1. Pd3Au (I4/mmm): HISS (remark: doubtful: it relaxed to a cell whose proportions differ from the given one's by over 8%) average DOS within approximately ±0.2 eV of the Fermi level 0.663 states/eV per atom, average Fermi velocity 5.249 10⁵ m/s
2. D022-Mn3Ga (No. 139), uniaxially strained by -1% along [001]: DFT (PBEsol) average DOS within approximately ±0.2 eV of the Fermi level 0.876 states/eV per atom, average Fermi velocity 2.769 10⁵ m/s, DOS spin polarization near EF -48.05 %, max. atomic spin moment ms 2.547 μB, total energy per atom referenced to zero strain 0.471 meV/atom, applied uniaxial stress (σ > 0 for tension) -0.977 GPa; vs lab value: unstrained Mn3Ga (I4/mmm): ordered moment 2 μB (powder, for Mn, neutron diffraction)
3. Ge2TeSe4S2 (No. 5), uniaxially strained by -2% along [010]: r2SCAN+rVV10 average DOS within approximately ±0.2 eV of the Fermi level 0.091 states/eV per atom, total energy per atom referenced to zero strain 2.757 meV/atom, applied uniaxial stress (σ > 0 for tension) -1.844 GPa
4. stannite Cu2MnSnSe4 (I-42m), +1% biaxial strain in the (001) plane: optB88-vdW average DOS within approximately ±0.2 eV of the Fermi level 0.140 states/eV per atom, DOS spin polarization near EF 16.81 %, max. atomic spin moment ms 4.120 μB
5. HfTeSe (C2/m), -0.75% biaxial strain in the (100) plane: r2SCAN+D3(BJ) average DOS within approximately ±0.2 eV of the Fermi level 0.067 states/eV per atom, total energy per atom referenced to zero strain 1.219 meV/atom, ⟨σ∥⟩ (tension positive) -0.871 GPa
6. VTaSi (P4/nmm): HSE06 hybrid DFT average DOS within approximately ±0.2 eV of the Fermi level 0.513 states/eV per atom
7. Cu3Au-type HfIr3, shear strain of +0.75% between the [001] and [110] directions: r2SCAN meta-GGA average DOS within approximately ±0.2 eV of the Fermi level 0.663 states/eV per atom, average Fermi velocity 5.066 10⁵ m/s, total energy per atom referenced to zero strain 0.605 meV/atom, shear stress 1.676 GPa
8. Fe5NiGa2 (No. 139), (100) plane strained biaxially by -3%: vdW-DF-cx average DOS within approximately ±0.2 eV of the Fermi level 0.751 states/eV per atom, DOS spin polarization near EF -37.94 %, max. atomic spin moment ms 2.353 μB
9. NiAuIn (No. 74): r2SCAN+rVV10 average DOS within approximately ±0.2 eV of the Fermi level 0.453 states/eV per atom
10. TaCoRh (No. 12), (001) plane strained biaxially by -0.5%: HSE06 hybrid DFT average DOS within approximately ±0.2 eV of the Fermi level 0.405 states/eV per atom, total energy per atom referenced to zero strain 1.055 meV/atom, ⟨σ∥⟩ (tension positive) -2.459 GPa
11. SrPtGe3 (No. 107), same cell size and shape as SrNiGe3: r2SCAN meta-GGA average DOS within approximately ±0.2 eV of the Fermi level 0.289 states/eV per atom
12. NbMoSe2Te2 (P3m1): BEEF-vdW average DOS within approximately ±0.2 eV of the Fermi level 0.549 states/eV per atom, max. atomic spin moment ms 0.000 μB
13. B2 CoAl (Pm-3m), +2% biaxial strain in the (111) plane: HSE06 hybrid DFT average DOS within approximately ±0.2 eV of the Fermi level 0.208 states/eV per atom, average Fermi velocity 3.473 10⁵ m/s, total energy per atom referenced to zero strain 12.81 meV/atom, ⟨σ∥⟩ (tension positive) 8.913 GPa
14. LaIrZn (P-6m2), +1.6% uniaxial strain along [1-100]: DFT (PBEsol) average DOS within approximately ±0.2 eV of the Fermi level 0.475 states/eV per atom, average Fermi velocity 4.150 10⁵ m/s, total energy per atom referenced to zero strain 0.139 meV/atom, applied uniaxial stress (σ > 0 for tension) -0.082 GPa
15. CaAgGa2Si (No. 44), same cell size and shape as CaCuGa2Si: DFT-LDA average DOS within approximately ±0.2 eV of the Fermi level 0.194 states/eV per atom
16. Ta5Fe (No. 123), (100) plane strained biaxially by +1.2%: DFT-LDA average DOS within approximately ±0.2 eV of the Fermi level 0.875 states/eV per atom, DOS spin polarization near EF 4.32 %, max. atomic spin moment ms 0.594 μB
17. HfPtCuZn (F-43m): r2SCAN meta-GGA average DOS within approximately ±0.2 eV of the Fermi level 0.513 states/eV per atom, average Fermi velocity 5.216 10⁵ m/s, direction-averaged Drude plasma frequency 5.048 eV, directionally averaged resistivity–mean free path product 10.90 10⁻¹⁶ Ω m²
18. CaPdAlSi2 (No. 119), (100) plane strained biaxially by +3.6%: DFT-LDA average DOS within approximately ±0.2 eV of the Fermi level 0.225 states/eV per atom
19. GdCuMnGe2 (No. 119): r2SCAN meta-GGA average DOS within approximately ±0.2 eV of the Fermi level 0.390 states/eV per atom, DOS spin polarization near EF -38.95 %, VRH shear modulus G 57.20 GPa, Young's modulus E in the Hill approximation 143.5 GPa, elastic stiffness constant C11 174.7 GPa, elastic stiffness constant C12 43.91 GPa
20. YRuIrGa2 (I-4m2): BLYP average DOS within approximately ±0.2 eV of the Fermi level 0.368 states/eV per atom
21. Sn2Ge3Si3 (No. 160): DFT-LDA average DOS within approximately ±0.2 eV of the Fermi level 0.050 states/eV per atom
22. Pd5Ag3 (No. 65), uniaxially strained by +1.6% along [010]: WC average DOS within approximately ±0.2 eV of the Fermi level 0.831 states/eV per atom
23. YNi3Zn2 (Cmmm): DFT-LDA average DOS within approximately ±0.2 eV of the Fermi level 0.660 states/eV per atom
24. La2AuO2 (No. 139), same cell size and shape as Y2AuO2: HSE06 hybrid DFT average DOS within approximately ±0.2 eV of the Fermi level 0.246 states/eV per atom
25. HfTaAsP (No. 186): DFT-LDA average DOS within approximately ±0.2 eV of the Fermi level 0.403 states/eV per atom
26. Ta4Pt3 (No. 191), same cell size and shape as Ta4Co3: HSE06 hybrid DFT (remark: doubtful) average DOS within approximately ±0.2 eV of the Fermi level 0.350 states/eV per atom
27. MgAg2Al2 (No. 12), (001) plane strained biaxially by +3.6%, remaining dimensions unchanged: DFT-LDA average DOS within approximately ±0.2 eV of the Fermi level 0.259 states/eV per atom, ⟨σ∥⟩ (tension positive) 7.481 GPa
28. Si2CGe (P-4m2), at 10 GPa: MS-PBEl average DOS within approximately ±0.2 eV of the Fermi level 0.176 states/eV per atom, average Fermi velocity 4.934 10⁵ m/s
29. LaOsSi3 (No. 107), same cell size and shape as LaFeSi3: r2SCAN meta-GGA average DOS within approximately ±0.2 eV of the Fermi level 0.336 states/eV per atom
30. LuCo3B2 (No. 191): HSE12s average DOS within approximately ±0.2 eV of the Fermi level 0.252 states/eV per atom
31. Ni8Sn (No. 139): DFT (PBEsol) average DOS within approximately ±0.2 eV of the Fermi level 1.447 states/eV per atom, DOS spin polarization near EF -53.00 %, max. atomic spin moment ms 0.376 μB
32. LiPdAu6 (I4/mmm): LAK average DOS within approximately ±0.2 eV of the Fermi level 0.293 states/eV per atom